Simulation summary

When InLuO8Ta2 in P2, no. 3 is calculated with HSE06@PBE, the computed smallest direct gap is 5.636 eV.
We ran HSE06@PBE on GeSi2O6 in C222 (at 8 GPa) and found that its computed smallest direct gap is 6.710 eV.
When HfMgO8Ta2 in P2, no. 3 is calculated with PBEsol, the transverse speed of sound in a polycrystal is 3.001 km/s and the elastic Debye temperature is 442.6 K.
When Cd2Se3Zn in I-4m2, no. 119 is calculated with SevenNet-l3i5 (machine-learned potential), the volume is 28 Å³ per atom.
When Ge2Pd2Sr in I4/mmm, no. 139 is calculated with r²SCAN, the lattice constant a is 4.398 Å, the lattice constant c is 10.31 Å, the density is 7.422 g/cm³ and the mean distance to the nearest neighbour is 2.696 Å. Experiment gives Ge2Pd2Sr (I4/mmm) a = 4.409, c = 10.127 Å (X-ray diffraction).
We ran r²SCAN on IrNiSi2 in Pmn21 and found that its volume is 13 Å³ per atom.
We ran PET-OMat-S+D3(BJ) (machine-learned potential) on ZrPtSi in F-43m (on the lattice of TiPtSi) and found that its bulk modulus is 262 GPa.
We ran r²SCAN on sodium lanthanum titanate (NaLaTi2O6) in Fm-3m, no. 225 (at p = 1.5 GPa) and found that its lattice constant a is 7.730 Å, its density is 5.084 g/cm³, its mean distance to the nearest neighbour is 2.093 Å, its shortest distance from O to its first shell of neighbours is 1.933 Å, its longest distance from O to its first shell of neighbours is 1.933 Å and its change in volume is -0.743 %.